First-principles data

[vdW-DF3-opt2] SrSi2-type BaSi2, +1.5% [001] uniaxial strain, lateral dimensions fixed (remark: without LO-TO splitting): highest phonon wavenumber at q = 0 (without LO–TO splitting) = 347 1/cm; vs measured: BaSi2 (orthorhombic, Pnma): highest zone-centre phonon 486 cm⁻¹ (film, Raman microscopy)
[CHGNet 0.3.0 (machine-learned potential)] monoclinic Tl3In2Cl2Br3 in Cm, (001) in-plane biaxial strain of -2.4% (remark: without LO-TO splitting): highest phonon wavenumber at q = 0 (without LO–TO splitting) = 109 1/cm
[MACE-MPA-0 (machine-learned potential)] monoclinic Cu2CdSnSTe3 in Cm, at a pressure of 1.5 GPa (remark: without LO-TO splitting): highest phonon wavenumber at q = 0 (without LO–TO splitting) = 280 1/cm
[MACE-MPA-0 (machine-learned potential)] TiPt5 in Cmmm (remark: without LO-TO splitting): highest phonon wavenumber at q = 0 (without LO–TO splitting) = 211 1/cm
[DFT-PBEsol] cubic Rb2SCl6 in Fm-3m, +1% strain applied along the [111] axis (remark: without LO-TO splitting): highest phonon wavenumber at q = 0 (without LO–TO splitting) = 352 1/cm
[DFT (LDA)] orthorhombic KNa2H3 in Immm (remark: without LO-TO splitting): highest phonon wavenumber at q = 0 (without LO–TO splitting) = 990 1/cm
[DFT-r2SCAN] orthorhombic MgTiO3 in Pnma, in the MgSiO3 lattice (remark: without LO-TO splitting): highest phonon wavenumber at q = 0 (without LO–TO splitting) = 970 1/cm; vs measured: unstrained MgTiO3 (R-3): highest zone-centre phonon 714 cm⁻¹ (powder, 293 K, Raman spectroscopy)
[DFT-HSE06] rhombohedral NiCoO2 in R-3m, (0001) plane strained biaxially by +3.6%, remaining dimensions unchanged (remark: without LO-TO splitting): highest phonon wavenumber at q = 0 (without LO–TO splitting) = 736 1/cm
[DFT-HSE06] CdSiP2 chalcopyrite, +1.5% [100] uniaxial strain, lateral dimensions fixed (remark: without LO-TO splitting): highest phonon wavenumber at q = 0 (without LO–TO splitting) = 482 1/cm
[PET-MAD-S 1.6 (machine-learned potential)] orthorhombic Rb2PdF2Br2 in Pmm2 (remark: without LO-TO splitting): highest phonon wavenumber at q = 0 (without LO–TO splitting) = 429 1/cm
[PET-OMat-S (machine-learned potential)] Heusler ScCu2In in Fm-3m (remark: without LO-TO splitting): highest phonon wavenumber at q = 0 (without LO–TO splitting) = 223 1/cm
[DFT-HSE06] β-cristobalite SiO2 in I-42d (remark: without LO-TO splitting): highest phonon wavenumber at q = 0 (without LO–TO splitting) = 1154 1/cm; vs measured: SiO2 (rutile (stishovite), P42/mnm): highest zone-centre phonon 967 cm⁻¹ (Raman scattering)
[DFT-PBEsol] B1 CaO (remark: without LO-TO splitting): highest phonon wavenumber at q = 0 (without LO–TO splitting) = 274 1/cm; vs measured: highest zone-centre phonon 311 cm⁻¹
[r2SCAN+D3(BJ)] triclinic Se5S3 in P1, at a pressure of 4 GPa (remark: without LO-TO splitting): highest phonon wavenumber at q = 0 (without LO–TO splitting) = 422 1/cm
[DFT-r2SCAN] tetragonal Cs2GeCl5Br in I4mm (remark: without LO-TO splitting): highest phonon wavenumber at q = 0 (without LO–TO splitting) = 297 1/cm
[DFT-PBEsol] rhombohedral BeHgZn2S4 in R3m, +0.75% strain applied along the [1-100] axis (remark: without LO-TO splitting): highest phonon wavenumber at q = 0 (without LO–TO splitting) = 590 1/cm
[rev-vdW-DF2] tetragonal LuIrSi3 in I4mm (remark: without LO-TO splitting): highest phonon wavenumber at q = 0 (without LO–TO splitting) = 436 1/cm
[DFT-HSE06] rocksalt CdS in Fm-3m, +4.5% strain applied along the [001] axis (remark: without LO-TO splitting): highest phonon wavenumber at q = 0 (without LO–TO splitting) = 153 1/cm; vs measured: CdS (F-43m): highest zone-centre phonon 246 cm⁻¹ (film, 4.1 nm, 100 K, in situ resonant Raman)
[DFT-HSE06] TaC in Cmcm, on the lattice of TaB (remark: without LO-TO splitting): highest phonon wavenumber at q = 0 (without LO–TO splitting) = 613 1/cm
[PET-OMat-S (machine-learned potential)] Ti2SiSn in I-4m2 (remark: without LO-TO splitting): highest phonon wavenumber at q = 0 (without LO–TO splitting) = 295 1/cm
[DFT-PBEsol] rhombohedral Mo4Rh in R-3m (remark: without LO-TO splitting): highest phonon wavenumber at q = 0 (without LO–TO splitting) = 227 1/cm
[rigid-ion Morse (force field)] monoclinic CaAl2O4 in P2_1/m (remark: without LO-TO splitting): highest phonon wavenumber at q = 0 (without LO–TO splitting) = 841 1/cm
[DFT-PBEsol] tetragonal LaSiAl3 in I4mm (remark: without LO-TO splitting): highest phonon wavenumber at q = 0 (without LO–TO splitting) = 359 1/cm
[DFT-r2SCAN] trigonal Mg5ZnS2Te4 in P3m1 (remark: without LO-TO splitting): highest phonon wavenumber at q = 0 (without LO–TO splitting) = 374 1/cm
[DFT-PBEsol] MgCd4Hg3Te8 in P3m1 (remark: without LO-TO splitting): highest phonon wavenumber at q = 0 (without LO–TO splitting) = 252 1/cm
[HISS] tetragonal SrCdF4 in I4_1/a (remark: without LO-TO splitting): highest phonon wavenumber at q = 0 (without LO–TO splitting) = 394 1/cm
[PET-MAD-S 1.6 (machine-learned potential)] In2Si2O7 in C2/m, +2% uniaxial strain along [001] (remark: without LO-TO splitting): highest phonon wavenumber at q = 0 (without LO–TO splitting) = 1114 1/cm; vs measured: unstrained In2Si2O7 (C2/m): highest zone-centre phonon 1175 cm⁻¹ (infrared spectroscopy)
[DFT-PBEsol] rhombohedral Pt4Hg in R-3m (remark: without LO-TO splitting): highest phonon wavenumber at q = 0 (without LO–TO splitting) = 185 1/cm
[DFT-r2SCAN] AuSi in Immm, on the lattice of CuSi (remark: without LO-TO splitting): highest phonon wavenumber at q = 0 (without LO–TO splitting) = 610 1/cm
[DFT-PBEsol] trigonal GaAlAsBi in P3m1 (remark: without LO-TO splitting): highest phonon wavenumber at q = 0 (without LO–TO splitting) = 341 1/cm
[HSE12s] MoPt2-type VNi2, +3% strain applied along the [001] axis (remark: without LO-TO splitting): highest phonon wavenumber at q = 0 (without LO–TO splitting) = 282 1/cm
[PET-OMat-S (machine-learned potential)] hexagonal AlB2 in P6/mmm (remark: without LO-TO splitting): highest phonon wavenumber at q = 0 (without LO–TO splitting) = 960 1/cm; vs measured: highest zone-centre phonon 980 cm⁻¹ (hexagonal AlB2-type, Raman scattering)